First-principles data

PBE predicts that BaV2O6·H2O in P212121 has an atomic volume of 14.5 Å^3/atom.
PBE predicts that θ-triiron carbide has a unit-cell edge length a of 5.021 Å, a b-axis lattice constant of 6.726 Å and a cell length c of 4.479 Å. Experiment gives Fe3C (Pnma) a = 5.084, b = 6.742, c = 4.514 Å (120 K, diffraction, on the paper's own axes).
r2SCANh predicts that Fe4PrP12 in Im-3 has a unit-cell edge length a of 7.773 Å. Measurements on it find a = 7.815 Å (X-ray diffraction).
PBEsol predicts that lanthanum tritelluride in Cmcm has an atomic volume of 31.4 Å^3/atom.
PBEsol gives V4Ba3O13 in C2/c a unit-cell edge length a of 15.774 Å, a b-axis lattice constant of 8.808 Å, a cell length c of 10.196 Å and a β of 110.36 °. Measurements on it find a = 16.107, b = 8.949, c = 10.171 Å (powder XRD, on the paper's own axes).
rVV10 gives zinc cobaltite in Fd-3m an atomic volume of 9.8 Å^3/atom.
HSE06 predicts that barium manganese trioxide in P63mc (crystal structure from r2SCAN with D4 dispersion) (remark: on the structure from r²SCAN+D4, of the electrons alone, at long wavelengths) has a refractive index (RI) of 2.13 and a birefringence δ of 0.479.
PBE gives rutile manganese difluoride in P42/mnm an atomic volume of 13.5 Å^3/atom. Experimentally, MnF2 (P42/mnm) has a volume of 13.11 Å³/atom (diffraction).
RPBE predicts that tolbachite (cupric chloride) has an atomic volume of 38.9 Å^3/atom. Experiment gives it a volume of 21.92 Å³/atom (diffraction).
optB88-vdW gives uvarovite garnet Cr2Ca3Si3O12 (remark: in its own antiferromagnetic order) a magnetization M of 0.00 μB per atom.
PBE+D3 gives V4Ba2Te3O18 in C2/c an atomic volume of 15.1 Å^3/atom. In experiments on it, the volume is 15.09 Å³/atom (293 K, diffraction).
MS2 predicts that Co3CeB2 in P6/mmm has a spin moment at the Ce site of 0.59 μ_B and a spin moment at the Co site of 0.71 μ_B.
HSE06+D3 gives zinc tin antimonide in I-42d a theoretical band gap E_g of 0.78 eV. Experiment gives it a band gap of 0.4 eV (chalcopyrite).
SCAN gives potassium triborate in P21/c a unit-cell edge length a of 9.246 Å, a b-axis lattice constant of 6.625 Å, a cell length c of 20.996 Å and a β of 94.57 °.
vdW-DF-cx predicts that K2SO4 in Pnma has an elastic stiffness c33 of 53.4 GPa, an elastic stiffness c44 of 13.3 GPa and an elastic stiffness c66 of 19.3 GPa.
RPBE predicts that cobalt triphosphide skutterudite has a theoretical band gap E_g of 0.00 eV. When it is measured, the optical gap is 0.45 eV (at an unstated temperature).